Simulation summary

When Ca (Fm-3m) is measured, the volume is 43.93 Å³/atom (298 K, diffraction). At the GGA-PBEsol level, fcc Ca [Fm-3m] shows a volume of 40 Å³/atom.